Computed values

formula  space group  case  expt.  functional  volume per atom [Å³ per atom]
Cd₅SSe₄  R3̄m  -  -  DFT (PBE)  23.4
InNi₂BiSb₂  R3m  -  -  DFT (PBE)  22.4
Sr2ZrTiO6  Amm2  -  -  MACE-MPA-0 (machine-learned potential)  13.8
stishovite (silica)  -  -  volume 7.79 Å³/atom (diffraction)  PBE+D3(BJ)  7.9
Sr2HfGeO6  Fm-3m  -  -  DFT (r2SCAN)  12.3
Ru₂Al₉  P2₁/c  external pressure of 1.5 GPa  -  PET-OMat-S (machine-learned potential)  16.2
CoFe  Cmmm  +1% uniaxial strain along [001]  unstrained CoFe (Pm-3m): volume 11.66 Å³/atom (diffraction)  MEAM (force field)  11.4
cubic strontium cobaltite  -  biaxial ε∥ = -2%, (111) plane  unstrained SrCoO3 (Pm-3m): volume 11.23 Å³/atom (diffraction)  DFT (PBEsol)  10.5
A15 Ti₃Au  -  biaxial ε∥ = +1.6%, (001) plane  unstrained Ti3Au (Pm-3n): volume 16.54 Å³/atom (diffraction)  WC  16.5
Sr₃SnTi₂O₉  P4/mmm  -  -  rigid-ion Morse (force field)  12.5
6H-zinc sulfide  P6₃mc  -  ZnS (4-layer polytype, P63mc): volume 19.81 Å³/atom (diffraction)  SevenNet-l3i5+D3(BJ) (machine-learned potential)  19.5
Sn₂GeSiO₈  C2  -  -  MACE-MPA-0 (machine-learned potential)  18.2